NiPd₄ in Fmmm was studied in DFT (PBEsol), where its a equals 3.838 Å, its cell length b equals 3.839 Å, its c equals 18.73 Å, its density equals 11.66 g/cm3, its average nearest-neighbor distance equals 2.624 Å and its average distance between Ni and its 12 nearest neighbours equals 2.614 Å.
GaPd₂Sc in P4/mmm was studied in hybrid DFT (HSE06), where its V/N equals 16.3 Å³ per atom. In the lab, GaPd2Sc (Fm-3m) shows a volume of 15.97 Å³/atom (diffraction).
Within DFT (PBEsol), MgPb₃S₂Se₂ in R3m is found to have a K0 of 60 GPa.
Zr₃N₂O₃ in Cmcm was studied in hybrid DFT (HSE06), where its computed VBM–CBM gap equals 4.08 eV.
InPt₂Zn in Pmm2 (biaxially strained by +1% in the (010) plane) was studied in hybrid DFT (HSE06) (remark: without LO-TO splitting), where its highest phonon wavenumber at q = 0 (without LO–TO splitting) equals 190 cm^-1.
cubic perovskite CdCsCl₃ was studied in HSE06+BSE, where its refractive index at 589 nm including excitonic effects equals 1.975. In the lab, CdCsCl3 (P63/mmc) shows a refractive index of 1.737 (at 589 nm, in the basal plane, grain immersion in white light).
Within PBEsol+D3(BJ), GaBaPO in P3m1 is found to have an enthalpy of formation of -1.55 eV/atom.
BiAu₄Sr₄Sb₃ in P4̄3m was studied in SG4, where its V/N equals 28.0 Å³ per atom.
Within hybrid DFT (HSE06), SnRaCl₅F in Cm is found to have a computed VBM–CBM gap of 3.90 eV.
Within DFT (r2SCAN), AuRb₃I₂ in Immm is found to have a V/N of 48.0 Å³ per atom.
AlGa₂P₂As in Imm2 was studied in SevenNet-0 (machine-learned potential), where its K0 equals 75 GPa.
Within DFT (PBEsol), NaSrInF6 in P312 is found to have a min. optical phonon freq. at Γ (imag. as negative) of 72.31 cm^-1, a relative permittivity εr (electronic contribution, averaged over directions) of 2.121, an orientationally averaged refractive index in the long-wavelength limit of 1.456 and a linear birefringence (e-ray index minus o-ray index) of -0.009.
Sr₄SbCl₅ in Immm was studied in DFT (PBEsol) (remark: doubtful), where its conduction-band effective mass equals 0.38 m_e.
Within DFT (r2SCAN), Na2Ge2O5 in C2/m (on the lattice of Na2Ti2O5) is found to have an average nearest-neighbor distance of 1.884 Å and an average Ge-site bond length (5 nearest neighbors) of 1.899 Å.
IrPtGe₂ in Pmc2₁ was studied in DFT (PBEsol), where its enthalpy of formation equals -0.47 eV/atom.
Within hybrid DFT (HSE06), LuKO₂ in P6₃/mmc (+2.25% shear, axes [11̄00] and [112̄0]) is found to have a min. optical phonon freq. at Γ (imag. as negative) of 39.87 cm^-1.
Within AM05, Bi₂O₂S in P3̄m1 (biaxially strained by -2% in the (0001) plane) is found to have a computed smallest direct gap of 2.121 eV.
Ba2AuAs in Fm-3m was studied in M06-HF, where its computed smallest direct gap equals 5.350 eV.
Within PET-MAD-S 1.6 (machine-learned potential), GaAu₄Hf in Cmmm is found to have a V/N of 17.7 Å³ per atom.
Within r²SCAN+rVV10, ZnTi₂N MAX phase (+2% (0001) biaxial strain, out-of-plane dimension fixed) is found to have a computed VBM–CBM gap of 0.00 eV.
Within hybrid DFT (HSE06), SnGe₂SeTe₂ in Cm is found to have a V/N of 27.8 Å³ per atom.
Within DFT (r2SCAN), Sn₃Ge₂Si in I4̄m2 is found to have a V/N of 28.2 Å³ per atom.
Within DFT (PBEsol), CdZn3W4Se16 in P2 (remark: without LO-TO splitting) is found to have a highest phonon wavenumber at q = 0 (without LO–TO splitting) of 269 cm^-1.
L12 InAg₃ (+3.38% shear, axes [001] and [110]) was studied in r²SCAN+SOC (remark: doubtful), where its elastic strain energy equals 0.895 meV per atom.
Within DFT-LDA, TaInF₆ in Fm3̄m is found to have a hole effective mass (harmonic mean over directions) of 0.957 m_e, an elastic tensor component C11 of 44.22 GPa, an elastic tensor component C12 of 7.59 GPa and an elastic tensor component C44 of 0.25 GPa.
VPd2Cu in P4/mmm was studied in DFT (PBEsol), where its density equals 10.20 g/cm3, its average nearest-neighbor distance equals 2.638 Å, its a equals 2.713 Å, its c equals 7.243 Å and its average Cu-site bond length (12 nearest neighbors) equals 2.663 Å.
Within MACE-MPA-0 (machine-learned potential), InPdIr in C2/m is found to have a min. optical phonon freq. at Γ (imag. as negative) of 55.75 cm^-1.
Ga4TeSeS2 in Cm was studied in DFT-LDA, where its V/N equals 23.9 Å³ per atom.
PtSnZr₂Se₈ in P3m1 (biaxially strained by +2% in the (0001) plane) was studied in r²SCAN+D3(BJ), where its elastic strain energy equals 8.739 meV per atom and its average in-plane stress (σxx + σyy)/2 (tensile > 0) equals 2.759 GPa.
Sn₂Co₂Si in P3̄m1 was studied in DFT (PBEsol) (remark: doubtful: two programs disagree under PBEsol), where its Drude plasma energy ħω_p along the c axis equals 4.025 eV and its c-axis resistivity–mean free path product equals 14.34 10⁻¹⁶ Ω m².
Within DFT (PBEsol), Sn₂PtEuSi in I4mm is found to have a V/N of 22.3 Å³ per atom.
Within DFT (PBEsol), YLiRb₂F₆ in Fm3̄m is found to have a computed VBM–CBM gap of 7.09 eV.